Within DFT-HSE06, Na3La4AgTe8 (space group R3m) is found to have a computed energy band gap of 1.83 eV.
Te2Se (space group P-3m1) was studied in DFT-HSE06, where its computed energy band gap equals 0.00 eV.
Na2Sn3ON2 (space group Cm) was studied in DFT-HSE06, where its computed energy band gap equals 1.63 eV.
Hg3Ge23 (space group Pm-3n) was studied in DFT-HSE06, where its computed energy band gap equals 1.31 eV.
Within DFT-HSE06, stillwellite-type BaBPO5 is found to have a computed energy band gap of 7.53 eV.
Na2O (space group Fm-3m) was studied in DFT-HSE06, where its computed energy band gap equals 3.59 eV.
Within r2SCAN+rVV10, GaAl4P5 (space group Cmc21) is found to have a computed energy band gap of 2.10 eV.
Ca2Nd2Mn2O9 (space group P21/c) was studied in DFT-HSE06 (remark: 4f levels left out), where its computed energy band gap equals 3.99 eV.
BaZr2TaC2N2 (space group R-3m) was studied in DFT-r2SCAN, where its computed energy band gap equals 0.00 eV.
Within DFT-HSE06, Na3La8CuNb4O24 (space group P-1) is found to have a computed energy band gap of 2.77 eV.
MgCd2Se3 (space group Cmc21) was studied in DFT-HSE06, where its computed energy band gap equals 2.28 eV.
Within DFT-r2SCAN, MoSn15Ge31Si16N (space group P1) is found to have a computed energy band gap of 0.00 eV.
CaLaGe3 (space group Fmmm) was studied in DFT-r2SCAN, where its computed energy band gap equals 0.00 eV.
Within DFT-HSE06, RbY7Te20 (space group P-1) is found to have a computed energy band gap of 0.31 eV.
Within DFT-HSE06, BaPtO3 (space group P63/mmc) is found to have a computed energy band gap of 1.62 eV.
Within HSEsol, CsAs3O6 (space group P21) is found to have a computed energy band gap of 5.05 eV.
CuGaTeS (space group Cc) was studied in HSE06 with spin-orbit coupling, where its computed energy band gap equals 1.60 eV.
Mo2S3 (space group P21/m) was studied in DFT-r2SCAN, where its computed energy band gap equals 0.00 eV.
In the lab, V2O5 (Pmmn) shows a band gap of 2.23 eV. V2O5 (space group I4/m) was studied in r2SCAN+D4, where its computed energy band gap equals 2.10 eV.
Experimentally, In0.5Ga0.5N (alloy, wurtzite, P63mc) has a band gap of 1.75 eV (film, 295 K, optical absorption). Within DFT-HSE06, ordered In0.5Ga0.5N (space group R3m) is found to have a computed energy band gap of 1.28 eV.
Within DFT-HSE06, TcTe7S4O27F (space group P1) is found to have a computed energy band gap of 3.84 eV.
ordered Mg0.5Cd0.5O (space group Pna21) was studied in DFT-HSE06, where its computed energy band gap equals 2.90 eV.
Within DFT-HSE06, AgZn2(AsO4)2 (space group P-1) is found to have a computed energy band gap of 2.23 eV.
Zr9N11 (space group P2/m) was studied in DFT-r2SCAN, where its computed energy band gap equals 0.00 eV.